DFT results

formula, symmetry, case, measured, method, volume [Å³ per atom]
TiSiC2, P6_3mc, -0.8% axial strain in the [0001] direction, -, PBEsol, 11.6
Ga2InN3, P3m1, -, -, PW91, 13.4
perovskite InLaO3, -, +0.75% axial strain in the [010] direction, "unstrained InLaO3 (Pnma): volume = 13.97 Å³/atom (295 K, diffraction)", MACE-MPA-0 (machine-learned potential), 14.4
HgLi4GeO4, C2/m, under 6 GPa pressure, -, PBEsol, 9.9
Sn5S3Se7, Cm, +1.6% biaxial strain parallel to (010), -, PET-OMat-S+D3(BJ) (machine-learned potential), 25.5
SiGe, Ama2, -2% axial strain in the [010] direction, -, PBE, 22.3
Li2RhAl, F-43m, -, volume = 13.57 Å³/atom (diffraction), r2SCAN, 13.3
ReMoS4, Cm, -, -, PBE+D3(BJ), 17.0
ZrBaSi3O9, P-6c2, -, -, rigid-ion Morse (force field), 14.7
TlSrWNbO6, F-43m, -, -, r2SCAN, 13.0
wurtzite GaN, P63mc, -1.5% biaxial strain in the (0001) plane, unstrained GaN (P63mc): volume = 11.52 Å³/atom (diffraction), r²SCAN+D3(BJ)-ATM, 11.0
NiPd2IrGe2, P-4m2, -2.4% axial strain in the [100] direction, -, PBE, 15.0
SnGeS2, Pmn2_1, -, -, rVV10, 24.1
Ni4GeSi, P-6m2, -, -, SevenNet-0 (machine-learned potential), 11.4
K2NiF4-type MoSr2O4, -, -3% biaxial strain parallel to (001), -, PET-OMAD-S (machine-learned potential), 13.2
clinopyroxene CoCaSi2O6, -, in the ferromagnetic phase, CoCaSi2O6 (C2/c): volume = 11.09 Å³/atom (diffraction), PBEsol, 11.0